hcp magnesium in #194 by MEAM (force field) (remark: without LO-TO splitting) → ω_max(Γ) 248 1/cm [experiment: highest zone-centre phonon 7.23 THz (hcp, 290 K, Γ3+ mode, from force-constant fit to measured phonon data)]
AlBNAs in #160, +2.4% (10-10) biaxial strain, out-of-plane dimension fixed by DFT-PBEsol → strain energy 16.34 meV per atom, average in-plane stress (σ_xx + σ_yy)/2 (tensile > 0) 8.428 GPa
magnesium silicide in #225, under biaxial strain of -2.25% in the (001) plane by DFT-PBEsol (remark: without LO-TO splitting) → ω_max(Γ) 300 1/cm [experiment: unstrained Mg2Si (Fm-3m): highest zone-centre phonon 267 cm⁻¹ (at 300 K)]
ordered Sc0.5Al0.5N in #166, under biaxial strain of -0.8% in the (0001) plane by PBEsol on HSE06 bands with spin–orbit coupling → mean mobility of electrons over crystal directions at room temperature 527.0 cm²/(V s), electron mobility at room temperature averaged over directions in the strained plane 510.4 cm²/(V s), μ_n (300 K, normal to strain plane) 560.4 cm²/(V s), orientation-averaged mobility of holes at room temperature 325.4 cm²/(V s), hole mobility at room temperature averaged over directions in the strained plane 174.8 cm²/(V s), μ_h (300 K, perpendicular to the strained plane) 626.6 cm²/(V s)